According to r2SCAN meta-GGA, the Mg4Ir7Si6 (211) surface (Im-3m) has an electron work function of 4.30 eV.
At the DFT-LDA level, InGaO3 (Pnma) shows an average volume per atom of 10.2 Å³ per atom. In experiments on InGaO3 (P63/mmc), the volume is 11.42 Å³/atom (diffraction).
According to the study of doping limits (r²SCAN, against HSE06's band edges), NaSi (sodium monosilicide) (C2/c) has an n-type dopability limit below the conduction-band minimum (CBM) of -0.19 eV.
According to r2SCAN meta-GGA, Sc3AsS3 (Pm-3m) has a crystallographic density D_x of 3.50 g/cc, an energy relative to competing phases of 143 meV/atom and an E_coh of 5.28 eV per atom.
At the r2SCAN meta-GGA level, YBi (yttrium monobismuthide) (I4/mmm) (NSP calculation) shows a formation energy per atom of -0.95 eV per atom. When YBi (NaCl type, Fm-3m) is measured, the formation enthalpy is -44 kcal/mol.
According to HSE06 hybrid DFT, CsPrTeBr2 (Pnma) (remark: 4f levels left out) has a calculated bandgap of 2.69 eV.
According to r2SCAN meta-GGA, CsTa28Nb16Sb8 (P4/mmm) has a calculated bandgap of 0.00 eV.
At the r2SCAN meta-GGA level, MgMo3C3 (Pm-3m) shows a formation energy per atom of 0.22 eV per atom.